At the r2SCAN+rVV10 level, YNiTiS₅ (P3) shows a formation energy per atom of -1.41 eV/atom.
According to r2SCAN+rVV10, BiAuSc₂O₆ (Imm2) has a formation energy per atom of -2.33 eV/atom.
At the r2SCAN level, ZrSi₆ (Pmma) shows a formation energy per atom of -0.06 eV/atom.
According to r2SCAN, LaScSiO₅ (P-1) has a formation energy per atom of -3.58 eV/atom.
According to r2SCAN, Sr₂ZnTl₂Sn (P3m1) has a formation energy per atom of -0.48 eV/atom.
At the r2SCAN+rVV10 level, Si₃PS (C2/m) shows a formation energy per atom of -0.24 eV/atom.
At the r2SCAN+rVV10 level, Ag₂Nb₂S₅ (Pnma) shows a formation energy per atom of -0.87 eV/atom.
According to r2SCAN+rVV10, Bi₂S₅ (C2) has a formation energy per atom of -0.29 eV/atom.
According to r2SCAN+rVV10, cubic ZrO has a formation energy per atom of -2.52 eV/atom.
According to r2SCAN, Be₃WMo₂N₆ (P3m1) has a formation energy per atom of -0.91 eV/atom.
According to r2SCAN+rVV10, ZnCO₃·5H₂O (P-1) has a formation energy per atom of -1.18 eV/atom.
At the r2SCAN level, In2NbO5 (P21/c) shows a formation energy per atom of -2.22 eV/atom.
At the r2SCAN+rVV10 level, V₃AlBi (R-3m) shows a formation energy per atom of 0.07 eV/atom.
According to r2SCAN+rVV10, CoGaSb2 (Pm) has a formation energy per atom of -0.07 eV/atom.
According to r2SCAN+rVV10, CsGa3Te8Cl12 (P1) has a formation energy per atom of -1.01 eV/atom.
According to r2SCAN, Sr3AlWN5 (P1) has a formation energy per atom of -1.15 eV/atom.
According to r2SCAN+rVV10, Mn₃VTe₄ (P6₃/mmc) has a formation energy per atom of -0.57 eV/atom.
According to r2SCAN, Fe3Bi (P63/mmc) has a formation energy per atom of 0.27 eV/atom.
According to r2SCAN, ScGa2O2 (P21/c) has a formation energy per atom of -2.18 eV/atom.
At the r2SCAN level, Li₇O₂ (P2₁/m) shows a formation energy per atom of -1.31 eV/atom.
According to r2SCAN+U, Fe₂TcO₅ (C2/c) has a formation energy per atom of -1.70 eV/atom.
According to r2SCAN+U, NiPd₂F₆ (P2₁/c) has a formation energy per atom of -1.70 eV/atom.
At the r2SCAN level, GdNbSiN₄ (Fddd) shows a formation energy per atom of -1.25 eV/atom.
According to r2SCAN, Fe₃Ni₈ (C2/m) has a formation energy per atom of -0.10 eV/atom.
At the r2SCAN+rVV10 level, TaNbO₅ (Pmc2₁) shows a formation energy per atom of -3.01 eV/atom.
In the lab, VSi2 (P6222) shows a formation enthalpy of -122 kJ/mol (298 K, Knudsen effusion mass spectrometry). According to r2SCAN, VSi₂ (Fddd) has a formation energy per atom of -0.44 eV/atom.
According to r2SCAN+rVV10, V₂OS₃ (Cc) has a formation energy per atom of -1.39 eV/atom.
At the r2SCAN+rVV10 level, Ga₂Sn₂O₅ (Cccm) shows a formation energy per atom of -1.74 eV/atom.
Experimentally, Ni3Sn4 (C2/m) has a formation enthalpy of -177.3 kJ/mol. According to r2SCAN, Ni₃Sn₄ (C2/m) has a formation energy per atom of -0.17 eV/atom.
According to r2SCAN+rVV10, InAlNbTe₅ (P2₁/c) has a formation energy per atom of -0.47 eV/atom.
According to r2SCAN, Ba₂Ge₂Bi (P2₁/m) has a formation energy per atom of -0.72 eV/atom.
At the r2SCAN level, FeTa₃N₆ (Amm2) shows a formation energy per atom of -0.78 eV/atom.